First-principles data

Formula & Symmetry & System & measured & Theory & Result \\
\hline
ordered Mo$_{0.25}$W$_{0.75}$ & #71 & on the lattice of TaW3 & - & HSE06 hybrid DFT & calculated band gap 0.0 eV \\
Mg3SnS2Te2 & P3m1 & at 6 GPa & - & DFT (PBEsol) & lowest optical phonon at the zone centre (negative if imaginary) -50.47 cm⁻¹ \\
SnHg$_2$ZnTe$_4$ & #156 & - & - & r2SCAN0 & volume 35 Å³/atom \\
tetragonal SiS$_2$ & #122 & +1.5% uniaxial strain along [110] & unstrained SiS2 (I-42d): volume = 21.34 Å³/atom (diffraction) & AM05 & volume 22 Å³/atom \\